DFT results

MgO3Si post-perovskite / DFT (r2SCAN) / lowest optical phonon at the zone centre (negative if imaginary): 206.7 cm⁻¹ / mean electronic relative permittivity: 3.183 / long-wavelength refractive index (mean over directions): 1.784; vs measured: MgO3Si (Pbca): electronic permittivity 2.69 (along b, 60 K, polarised infrared reflectance); MgO3Si (clinoenstatite): refractive index 1.654 (at 589 nm, single listed index)
MoBiAs (C2/m) / DFT (r2SCAN) / lowest optical phonon at the zone centre (negative if imaginary): 45.00 cm⁻¹
Pd2PtV (P4/mmm, #123), -2.4% (100) biaxial strain / DFT (LDA) / density of states within about 0.2 eV of the Fermi level: 1.035 states/eV per atom / mean Fermi velocity: 2.444 10⁵ m/s / spin polarisation near the Fermi level: 83.76 % / largest spin moment on one atom: 1.154 μB / energy relative to the unstrained cell: 18.23 meV/atom / mean in-plane stress, positive in tension: -8.999 GPa
ZnAl2ZrN4 (Pm) / PET-MAD-S 1.6+D3(BJ) (machine-learned potential) / volume: 11.9 Å³/atom
LaMg2Y3 (P4/mmm, #123) / DFT (LDA) (remark: doubtful: it includes the strain energy of another functional's geometry) / energy of mixing from MgLa2 and MgY2 in the P4/mmm structure: -4.364 meV/atom
CuHfSc (P4/mmm, #123) / r2SCAN+rVV10 / energy of formation: -0.08 eV/atom
Al2AsIn4Sb5 (P3m1, #156), +1% (0001) biaxial strain / DFT-PBEsol / energy relative to the unstrained cell: 1.930 meV/atom / mean in-plane stress, positive in tension: 0.963 GPa
ordered Ga0.25Al0.75N (Amm2, #38), ε = +2% along [100], all other strain components zero / evGW0@PBEsol / calculated smallest direct gap: 4.692 eV; vs measured: Ga0.25Al0.75N (alloy, wurtzite, P63mc): band gap 5.25 eV (film, 300 K, deep-UV photoluminescence)